Crystal & Symmetry & System & lab value & Method & Result \\
\hline
hexagonal TaMoS$_4$ (tantalum molybdenum sulfide) & No. 187 & - & - & rev-vdW-DF2 & lattice parameter a 3.245 Å; c lattice constant 12.24 Å; density 6.023 g/cm^3; average nearest-neighbor distance 2.443 Å; min. Ta–1NN distance 2.459 Å; longest Ta bond length in the first coordination shell 2.459 Å \\
monoclinic ordered Ge$_{1.5}$Si$_{1.5}$N$_4$ & No. 5 & +0.5% uniaxial strain along [100] & - & DFT (PBE) & lattice parameter a 9.478 Å; length of lattice vector b 6.667 Å; c lattice constant 6.637 Å; density 4.603 g/cm^3; average nearest-neighbor distance 1.774 Å; min. Ge–1NN distance 1.848 Å \\
orthorhombic NbW$_2$MoS$_8$ (niobium tungsten molybdenum sulfide) & No. 25 & +2% biaxial strain in the (010) plane & - & PBE+D3(BJ) & lattice parameter a 3.256 Å; length of lattice vector b 11.91 Å; c lattice constant 5.649 Å; density 6.160 g/cm^3; average nearest-neighbor distance 2.422 Å; min. Mo–1NN distance 2.425 Å \\
monoclinic Hf$_2$ZrSe$_3$Te$_3$ & No. 8 & -1% uniaxial strain along [010] & - & PBE+D3(BJ) & lattice parameter a 19.82 Å; length of lattice vector b 3.759 Å; c lattice constant 6.421 Å; density 7.415 g/cm^3; average nearest-neighbor distance 2.729 Å; min. Hf–1NN distance 2.648 Å \\
Li2ZrMoO4 & P-6m2 & -3% biaxial strain in the (0001) plane & - & DFT (PBEsol) & lattice parameter a 2.845 Å; c lattice constant 10.68 Å; density 5.878 g/cm^3; average nearest-neighbor distance 2.041 Å; min. Zr–1NN distance 2.179 Å; longest Zr bond length in the first coordination shell 2.179 Å \\
AuCu3Sn4 & Pmma & -1% biaxial strain in the (001) plane & - & DFT (r2SCAN) & lattice parameter a 5.182 Å; length of lattice vector b 4.133 Å; c lattice constant 14.68 Å; density 9.108 g/cm^3; average nearest-neighbor distance 2.638 Å; min. Au–1NN distance 2.591 Å \\
orthorhombic KTiOTe & No. 25 & -2% biaxial strain in the (010) plane & - & DFT (PBE) & lattice parameter a 3.540 Å; length of lattice vector b 4.909 Å; c lattice constant 6.201 Å; density 3.554 g/cm^3; average nearest-neighbor distance 2.339 Å; min. Ti–1NN distance 1.916 Å \\
monoclinic ordered In$_{0.75}$Ga$_{0.25}$P & No. 8 & +1% biaxial strain in the (100) plane & - & DFT (PBE) & lattice parameter a 15.29 Å; length of lattice vector b 4.164 Å; c lattice constant 7.221 Å; density 4.402 g/cm^3; average nearest-neighbor distance 2.496 Å; min. In–1NN distance 2.547 Å \\
tetragonal Ta$_2$O$_5$ (tantalum pentoxide) & No. 139 & at 10 GPa & Ta2O5 (phase not stated) at ambient pressure: density = 8.2 g/cm³ (printed as specific gravity) & DFT (PBEsol) & lattice parameter a 5.219 Å; c lattice constant 9.105 Å; density 5.916 g/cm^3; average nearest-neighbor distance 1.872 Å; minimum nearest-neighbour distance for Ta 1.838 Å \\
kyanite (Al$_2$SiO$_5$) & - & +3% uniaxial strain along [001] & Al2SiO5 (P-1): a = 7.126, b = 7.852, c = 5.572 Å (single crystal, single-crystal X-ray diffraction, on the paper's own axes); unstrained Al2SiO5 (kyanite, P-1): density = 3.675 g/cm³ (298 K, X-ray diffraction) & DFT (r2SCAN) & lattice parameter a 5.529 Å; length of lattice vector b 7.100 Å; c lattice constant 8.085 Å; density 3.612 g/cm^3; average nearest-neighbor distance 1.725 Å; min. Si–1NN distance 1.626 Å \\
monoclinic ordered NiGe$_{0.125}$Si$_{0.875}$ & No. 8 & +0.8% biaxial strain in the (001) plane & - & DFT (r2SCAN) & lattice parameter a 11.29 Å; length of lattice vector b 6.718 Å; c lattice constant 5.134 Å; density 6.299 g/cm^3; average nearest-neighbor distance 2.275 Å; min. Ge–1NN distance 2.322 Å \\
Ag6AlBi & Pmm2 & - & - & DFT (PBE) & lattice parameter a 4.709 Å; length of lattice vector b 6.519 Å; c lattice constant 5.024 Å; density 9.510 g/cm^3; average nearest-neighbor distance 2.886 Å \\
W4Se7Te & Pm & +1.6% biaxial strain in the (001) plane & - & r²SCAN+D3(BJ) & lattice parameter a 5.850 Å; length of lattice vector b 3.381 Å; c lattice constant 13.18 Å; density 9.020 g/cm^3; average nearest-neighbor distance 2.556 Å; min. Te–1NN distance 2.710 Å \\
orthorhombic TiW intermetallic & No. 65 & - & - & DFT (PBEsol) & lattice parameter a 3.137 Å; length of lattice vector b 4.504 Å; c lattice constant 4.426 Å; density 12.30 g/cm^3; average nearest-neighbor distance 2.713 Å; min. Ti–1NN distance 2.713 Å \\
Ti & P6/mmm & - & a = 4.627, c = 2.83 Å (polycrystal, X-ray diffraction); Ti (α, hexagonal close-packed, P63/mmc): density = 4.51 g/cm³ (298 K) & DFT (r2SCAN) & lattice parameter a 4.570 Å; c lattice constant 2.825 Å; density 4.667 g/cm^3; average nearest-neighbor distance 2.701 Å \\
Li2FeF4 & P4122 & - & - & PBE+U & lattice parameter a 6.012 Å; c lattice constant 8.582 Å \\
tetragonal Fe$_4$CoNi$_3$ intermetallic & No. 139 & +1.5% uniaxial strain along [001] & - & DFT (PBEsol) & lattice parameter a 4.930 Å; c lattice constant 7.082 Å; density 8.845 g/cm^3; average nearest-neighbor distance 2.465 Å; min. Ni–1NN distance 2.465 Å; longest Ni bond length in the first coordination shell 2.484 Å \\
tetragonal Cu$_3$Te$_2$ (copper telluride) & No. 99 & - & - & DFT (r2SCAN) & lattice parameter a 4.054 Å; c lattice constant 5.962 Å; density 7.554 g/cm^3; average nearest-neighbor distance 2.621 Å \\
tetragonal EuCo$_4$Ni$_5$In$_2$ intermetallic & No. 127 & - & - & PBE+U & lattice parameter a 8.369 Å; c lattice constant 4.801 Å \\
SrSbSe$_2$F & - & free-standing 2D crystal & - & DFT (PBEsol) & lattice parameter a 4.042 Å; average nearest-neighbor distance 2.574 Å; height difference Δz between the highest and lowest atoms 11.30 Å \\
PtPd2Ni3Si3 & Pm & +2% biaxial strain in the (001) plane & - & DFT (PBE) & lattice parameter a 6.412 Å; length of lattice vector b 3.467 Å; c lattice constant 6.234 Å; density 9.230 g/cm^3; average nearest-neighbor distance 2.360 Å; min. Pd–1NN distance 2.309 Å \\
tetragonal ordered Hf$_{0.5}$Zr$_{0.5}$N & No. 99 & -1% biaxial strain in the (001) plane & - & DFT (PBEsol) & lattice parameter a 3.160 Å; c lattice constant 13.67 Å; density 10.87 g/cm^3; average nearest-neighbor distance 2.235 Å; min. Zr–1NN distance 2.235 Å; longest Zr bond length in the first coordination shell 2.319 Å \\
hexagonal GdPdPb intermetallic & No. 194 & - & - & PBE+U & lattice parameter a 4.824 Å; c lattice constant 14.27 Å \\
rhombohedral CdCuO$_2$ (cadmium copper oxide) & No. 160 & +1% uniaxial strain along [0001] & - & DFT (PBE) & lattice parameter a 3.387 Å; c lattice constant 17.14 Å; density 6.083 g/cm^3; average nearest-neighbor distance 2.040 Å; longest Cu bond length in the first coordination shell 2.025 Å \\
tetragonal Ga$_3$AsSb$_2$ & No. 119 & -1.5% biaxial strain in the (001) plane & - & DFT (PBEsol) & lattice parameter a 4.163 Å; c lattice constant 18.08 Å; density 5.591 g/cm^3; average nearest-neighbor distance 2.550 Å; min. Ga–1NN distance 2.492 Å; longest Ga bond length in the first coordination shell 2.612 Å \\
tetragonal ordered In$_{0.75}$Ga$_{0.25}$Te & No. 97 & - & - & DFT-LDA & lattice parameter a 8.080 Å; c lattice constant 6.937 Å; density 6.780 g/cm^3; average nearest-neighbor distance 2.957 Å; min. Te–1NN distance 2.808 Å; longest Te bond length in the first coordination shell 2.808 Å \\
Pb2SeTe & C2/m & R-3m order & - & DFT (PBEsol) & lattice parameter a 23.04 Å; length of lattice vector b 4.435 Å; c lattice constant 7.678 Å; density 8.363 g/cm^3; average nearest-neighbor distance 3.102 Å \\
orthorhombic TiWO$_5$ (titanium tungsten oxide) & No. 38 & -1.2% biaxial strain in the (001) plane & - & DFT (r2SCAN) & lattice parameter a 3.717 Å; length of lattice vector b 3.757 Å; c lattice constant 12.83 Å; density 5.776 g/cm^3; average nearest-neighbor distance 1.867 Å; min. O–1NN distance 1.801 Å \\
monoclinic Ti$_3$IrSi$_4$ (titanium iridium silicide) & No. 6 & -1.5% uniaxial strain along [100] & - & DFT (r2SCAN) & lattice parameter a 4.838 Å; length of lattice vector b 3.771 Å; c lattice constant 6.256 Å; density 6.524 g/cm^3; average nearest-neighbor distance 2.460 Å; min. Si–1NN distance 2.405 Å \\
WMoSe3Te & P3m1 & +2% biaxial strain in the (0001) plane & - & PBE+D3(BJ) & lattice parameter a 3.394 Å; c lattice constant 25.75 Å; density 8.330 g/cm^3; average nearest-neighbor distance 2.577 Å; min. Te–1NN distance 2.704 Å; longest Te bond length in the first coordination shell 2.712 Å \\
Fe2Co3Cu3 & P4mm & +2.4% biaxial strain in the (001) plane & - & DFT (PBE) & lattice parameter a 3.712 Å; c lattice constant 6.787 Å; density 8.509 g/cm^3; average nearest-neighbor distance 2.467 Å; min. Cu–1NN distance 2.516 Å; longest Cu bond length in the first coordination shell 2.628 Å \\
tetragonal ordered Mg$_{0.25}$Zn$_{0.75}$O & No. 121 & -1.2% biaxial strain in the (001) plane & - & DFT (PBEsol) & lattice parameter a 4.499 Å; c lattice constant 9.269 Å; density 5.035 g/cm^3; average nearest-neighbor distance 1.965 Å; min. Mg–1NN distance 1.961 Å; longest Mg bond length in the first coordination shell 1.961 Å \\